Computed values

With DFT-r2SCAN, we obtain for a free-standing 2D crystal of nickel gallium sulfide NiGa2S4 a largest on-site spin moment of 1.392 Bohr magnetons.
Calculations on the 2H-BaMnO3 (11-20) surface (space group P6_3/mmc, No. 194) (11.5 Å film) with DFT-PBEsol (remark: not the ground state) yield a largest on-site spin moment of 2.621 Bohr magnetons.
With DFT (LDA), we obtain for the Heusler Co2MnSi (110) surface (space group Fm-3m, No. 225) (5.8 Å film) a largest on-site spin moment of 3.078 Bohr magnetons.
Calculations on the titanium tantalum niobium oxide TiTa2NbO8 (space group Imm2, No. 44) with HSE03 (remark: doubtful) yield a largest on-site spin moment of 0.613 Bohr magnetons.
With r2SCAN+rVV10, we obtain for galaxite (Al2MnO4) a largest on-site spin moment of 3.930 Bohr magnetons. As measured, it has an ordered moment of 3.7 μB (spinel, for Mn, neutron diffraction).
With DFT-PBEsol, we obtain for the (110) facet of Mn-Au compound MnAu4 (space group I4/m, No. 87) (13.7 Å film) (remark: doubtful: the result may have an error that comes from the set-up or the analysis) a largest on-site spin moment of 3.966 Bohr magnetons.
Calculations on a free-standing 2D crystal of manganese nickel chloride MnNi2Cl6 (space group C2/m, No. 12) (1 layer) with vdW-DF-cx yield a largest on-site spin moment of 4.583 Bohr magnetons.
With PBE+U, we obtain for GeNi4O8Si (space group F-43m, No. 216) (remark: doubtful) a largest on-site spin moment of 1.787 Bohr magnetons.
Calculations on the potassium chromium sulfide KCrS2 (space group R-3m, No. 166) with DFT-PBEsol yield a largest on-site spin moment of 2.741 Bohr magnetons. As measured, it has an ordered moment of 3.04 μB (for Cr, powder neutron diffraction).
With DFT-r2SCAN, we obtain for O8S2V (space group R3, No. 146) a largest on-site spin moment of 1.143 Bohr magnetons.
With PBE+U, we obtain for Cd2Mn3O8 (space group P63mc) a largest on-site spin moment of 3.124 Bohr magnetons.
Calculations on Co2FeSi (space group Fm-3m) with DFT-PBEsol yield a largest on-site spin moment of 2.697 Bohr magnetons. In experiments on it, the ordered moment is 2.6 μB (L2_1 full Heusler, for Fe, 300 K, XMCD at L2).
With DFT-PBEsol, we obtain for manganite (HMnO2) (remark: not the ground state; doubtful: the moment doesn't fit the electron count, so bands are partly filled on this k-mesh) a largest on-site spin moment of 3.670 Bohr magnetons.
With PBE+U, we obtain for cubic perovskite F3KNi (remark: not the ground state) a largest on-site spin moment of 1.795 Bohr magnetons. Experiment gives it an ordered moment of 2.2 μB (cubic, for Ni, 4.2 K).
Calculations on P_S (site 2 of 2) in 4H-S2Sn (space group P6_3mc, No. 186) (1 in 16) with PBE+D3(BJ) yield a largest on-site spin moment of 0.213 Bohr magnetons.
With LDA+U, we obtain for Mn_Rh in delafossite CuO2Rh (space group R-3m, No. 166) (1 in 7) a largest on-site spin moment of 3.957 Bohr magnetons.
With TPSS, we obtain for neutral V_Bi (site 2 of 3) in a sheet of Bi3SbSe6 (20-atom cell) a largest on-site spin moment of 0.124 Bohr magnetons.
With DFT-PBE, we obtain for neutral Cu_i in tetragonal BaO4W (24-atom cell) a largest on-site spin moment of 0.120 Bohr magnetons.
With PBE+U, we obtain for Mn2O7PV (space group Cm, No. 8) a largest on-site spin moment of 4.662 Bohr magnetons and an E_mix (ref. Mn2V2O7 and Mn2P2O7, both C2/m) of -13.03 meV atom⁻¹.
Calculations on a free-standing 2D crystal of brucite-type H2MnO2 (1 layer) with rev-vdW-DF2 (remark: not the ground state) yield a largest on-site spin moment of 4.487 Bohr magnetons.
Calculations on N substituting for O in alpha-quartz SiO2 (space group P3221) (5.56% N) with DFT-PBEsol (remark: doubtful) yield a largest on-site spin moment of 0.536 Bohr magnetons.
With DFT-PBEsol, we obtain for the Gd2O2Se (101) surface (space group I4/mmm, No. 139) (7.3 Å film) a largest on-site spin moment of 6.775 Bohr magnetons.
Calculations on Nb_Zr (site 2 of 2) in hafnium zirconium oxide HfZr3O8 (space group P-4m2, No. 115) (1 in 12) with DFT-PBEsol (remark: doubtful) yield a largest on-site spin moment of 0.429 Bohr magnetons.
With WC, we obtain for ilmenite-type MnNiO3 (remark: not the ground state) a largest on-site spin moment of 2.576 Bohr magnetons. Measurements on it find an ordered moment of 2.2 μB (for Mn, neutron diffraction).
With DFT-PBEsol, we obtain for C_N in alpha-H2LiN (space group I-4, No. 82) (12.5% C) (remark: doubtful: two programs disagree under PBEsol) a largest on-site spin moment of 0.394 Bohr magnetons.
Calculations on P substituting for Si (site 4 of 5) in Ge7Si5 (space group P3m1) (1 in 15) with HSE03 yield a largest on-site spin moment of 0.046 Bohr magnetons.
With RPBE, we obtain for low-temperature Al11Mn4 a largest on-site spin moment of 0.755 Bohr magnetons.
With DFT-PBE, we obtain for the (100) surface of FeYAsS (space group P4/nmm) (6.7 Å film) a largest on-site spin moment of 2.164 Bohr magnetons.
With LDA+U, we obtain for the cadmium copper fluoride CdCuF4 (space group I4/mcm, No. 140) a largest on-site spin moment of 0.769 Bohr magnetons.
With rVV10, we obtain for a vanadium-for-Ta substitution in tantalum tungsten oxide TaWO4 (space group P-6m2, No. 187) (1 in 4) (remark: doubtful) a largest on-site spin moment of 1.053 Bohr magnetons.
With DFT-r2SCAN, we obtain for a neutral Ba vacancy (site 2 of 2) in Ba3ZrSn2O9 (space group P-3m1) (45-atom cell) a largest on-site spin moment of 0.102 Bohr magnetons.
Calculations on the cadmium manganese oxide CdMnO2 (space group R-3m, No. 166) with DFT-PBE (remark: not the ground state) yield a largest on-site spin moment of 4.400 Bohr magnetons.